{"formula": "Ta4MoSSe9", "sg": "R3m, rhombohedral", "case": "(0001)-plane biaxial strain: +2.4%, cell clamped out of plane", "xc": "r2SCAN+rVV10", "mean nearest-neighbour distance [Å]": 2.585, "shortest S–neighbor distance in the first coordination shell [Å]": 2.497, "longest center-to-vertex distance in the S coordination polyhedron [Å]": 2.497}
{"formula": "beta-NiGa", "xc": "DFT-PBEsol", "cell volume per atom [A^3/atom]": 11.8, "experimental value": "volume 12.09 Å³/atom (diffraction)"}
{"formula": "Pb4SnSe2Te3", "sg": "Imm2, orthorhombic", "case": "biaxially strained by +1.5% in the (010) plane", "xc": "GFN1-xTB (tight binding)", "cell volume per atom [A^3/atom]": 28.4}
{"formula": "YCoIn5", "sg": "P4/mmm, tetragonal", "xc": "PBEsol+DMFT", "largest lasting magnetic moment of any d shell in the paramagnetic regime [μB]": 0.133, "largest equal-time local magnetic moment of any d shell [μB]": 1.384, "quasiparticle mass renormalisation": 1.172}
{"formula": "In2Ga2SSe5", "sg": "P-3m1", "xc": "r2SCAN+D3(BJ)", "cell volume per atom [A^3/atom]": 23.5}
{"formula": "Ag5Pt2", "sg": "I4/mmm, tetragonal", "xc": "DFT-PBEsol", "remark": "without LO-TO splitting", "ω_max(Γ) [cm⁻¹]": 182}
{"formula": "CdMnSSe", "sg": "Pmm2", "case": "spins alternating (010) planes", "xc": "PBEsol+U+SOC", "maximum spin magnetic moment on a single atom [μB]": 4.470, "maximum on-site orbital magnetic moment (absolute value) [μB]": 0.006}
{"formula": "Ca3Hg3As2Sb", "sg": "P-62m, hexagonal", "xc": "DFT-PBEsol", "formation energy from the elements [eV per atom]": -0.65}
{"formula": "BaSrLi2P2", "sg": "P-3m1, trigonal", "xc": "DFT-r2SCAN", "formation energy from the elements [eV per atom]": -1.13}
{"formula": "Co2ZrSi2", "sg": "I4/mmm, tetragonal", "xc": "v2-sregTM", "DOS within ~0.2 eV of EF [states/eV per atom]": 0.475}
{"formula": "layered hexagonal MgMoN2", "case": "(0001)-plane biaxial strain: +3%, cell clamped out of plane", "xc": "DFT-r2SCAN", "computed energy band gap [eV]": 0.38}
{"formula": "CI5NS2", "sg": "P-1, triclinic", "xc": "CAM-B3LYP", "computed minimum direct energy gap [eV]": 5.687}
{"formula": "YSc4N5", "sg": "R-3m, rhombohedral", "xc": "MACE-MPA-0 (machine-learned potential)", "polycrystalline shear modulus in the Voigt-Reuss-Hill approximation [GPa]": 150.1, "E_VRH [GPa]": 352.9, "elastic stiffness constant C11 [GPa]": 380.1, "elastic stiffness constant C12 [GPa]": 82.68, "elastic stiffness constant C13 [GPa]": 75.35, "elastic stiffness constant C33 [GPa]": 404.9}
{"formula": "InB7P6As2", "sg": "P3m1", "case": "-1.6% biaxial strain in the (0001) plane", "xc": "rMS-RPBEl", "computed energy band gap [eV]": 0.00}
{"formula": "Cr2N", "sg": "P42/mnm", "xc": "DFT-r2SCAN", "DOS within ~0.2 eV of EF [states/eV per atom]": 1.114, "energy relative to the P-31m phase [meV/atom]": 72.69}
{"formula": "GaSeF", "sg": "C2/m, monoclinic", "xc": "rev-vdW-DF2", "formation energy from the elements [eV per atom]": -1.43}
{"formula": "InAlAsSb", "sg": "P21/m, monoclinic", "case": "keeping the InAlPSb lattice", "xc": "DFT-r2SCAN", "DOS within ~0.2 eV of EF [states/eV per atom]": 0.303}
{"formula": "TiPd", "sg": "P4/nmm, tetragonal", "case": "keeping the TiAu lattice", "xc": "optB86b-vdW", "DOS within ~0.2 eV of EF [states/eV per atom]": 1.159, "Fermi-surface average of vF [10⁵ m/s]": 2.509}
{"formula": "Cd4Sn3S7", "sg": "Imm2, orthorhombic", "xc": "DFT-r2SCAN", "formation energy from the elements [eV per atom]": -0.58}
{"formula": "Ta4V2Ge5", "sg": "Ibam, orthorhombic", "xc": "PET-OMat-S (machine-learned potential)", "remark": "without LO-TO splitting", "ω_max(Γ) [cm⁻¹]": 308}
{"formula": "FeNiB2", "sg": "Amm2, orthorhombic", "xc": "SevenNet-0 (machine-learned potential)", "formation energy from the elements [eV per atom]": -0.31}
{"formula": "In3Al2P3Sb2", "sg": "Imm2", "xc": "TM", "cell volume per atom [A^3/atom]": 26.5}
{"formula": "Hg4Zn4S7Se", "sg": "P3m1, trigonal", "xc": "PET-OMat-S (machine-learned potential)", "remark": "doubtful: it includes the strain energy of another functional's geometry", "formation energy from the elements [eV per atom]": -0.42}
{"formula": "La2Te2S", "sg": "R-3m, rhombohedral", "xc": "HSE06+D3", "computed minimum direct energy gap [eV]": 1.900}